Calculated properties

Calculations on Hf2V2SSe7 [P3m1] with r²SCAN+D3(BJ) yield a volume per atom of 22 Å³ per atom.
Calculations on monoclinic GaMg [C2/m] with BEEF-vdW yield a volume per atom of 20 Å³ per atom. Experimentally, GaMg (I41/a) has a volume of 19.16 Å³/atom (diffraction).